Computed values

We ran rev-vdW-DF2 on Sc3In2GaN6 [P3m1, no. 156] (+3.38% shear deformation between [1-100] and [0001]) and found that its calculated smallest direct gap is 1.243 eV.
Experiment gives unstrained BeTe (F-43m) a smallest direct gap of 4.1 eV (298 K). We ran GLLB-SC on wurtzite beryllium telluride ((11-20)-plane biaxial strain: +0.75%) and found that its calculated smallest direct gap is 3.955 eV.
We ran r²SCAN on Cs2HgGeSe4 [I-42m] (-3.6% uniaxial strain along [110], other dimensions held) and found that its calculated smallest direct gap is 2.023 eV.
When Ba2CaCl6 [P-62m, no. 189] (constrained to the Ba2SrCl6 lattice) is calculated with HSE06, the calculated smallest direct gap is 5.651 eV.
We ran HSE06 on SrCaNCl [P6_3mc, no. 186] and found that its calculated smallest direct gap is 3.346 eV.
We ran HISS on BaMg2SeS2 [Immm, no. 71] and found that its calculated smallest direct gap is 3.147 eV.
When TeO3 (tellurium trioxide) [R-3c, no. 167] (under uniaxial strain of -1.5% in the [0001] direction) is calculated with LDA, the calculated smallest direct gap is 1.365 eV.
As measured, MgTa2O6 (P42/mnm) has an optical gap of 4.28 eV (at an unstated temperature, from the absorption edge in transmission, on a single crystal). We ran optB88-vdW on trirutile magnesium tantalate ((001) in-plane biaxial strain of +3%, no out-of-plane cell relaxation) and found that its calculated smallest direct gap is 2.784 eV.
Measurements on SiO2 (P42/mnm) at ambient pressure find an optical gap of 8.75 eV (single crystal, 290 K, optical absorption threshold). When SiO2 [R32] (at 5 GPa) is calculated with r²SCAN, the calculated smallest direct gap is 6.311 eV.
We ran HSE06 on Bi2O2Se (bismuth oxyselenide) [I4/mmm, no. 139] (under uniaxial strain of +1% in the [001] direction) and found that its calculated smallest direct gap is 2.271 eV.
When Sr3Al2S6 [I4/mmm, no. 139] is calculated with HISS, the calculated smallest direct gap is 2.217 eV.
When HfPb2GeO8 [Cmm2, no. 35] is calculated with evGW0@r²SCAN, the calculated smallest direct gap is 1.262 eV.
We ran r²SCAN-L on B2NP [R3m, no. 160] and found that its calculated smallest direct gap is 1.453 eV.
When GeSi4 [C2/m, no. 12] is calculated with GW (G0W0@r²SCAN), the calculated smallest direct gap is 1.510 eV.
As measured, unstrained ZrS3 (ZrSe3 type, P21/m) has a smallest direct gap of 2.57 eV (single crystal, E perpendicular to b, optical absorption). When ZrS3 [P21/m] (+2.25% uniaxial strain along [100]) is calculated with LC-ωPBE, the calculated smallest direct gap is 6.893 eV.
Experiment gives CuAlS2 (I-42d) at ambient pressure a band gap of 3.5 eV (optical absorption and thermoreflectance). We ran MS-B86bl on CuAu-ordered copper aluminum sulfide (at 9 GPa) and found that its calculated smallest direct gap is 2.302 eV.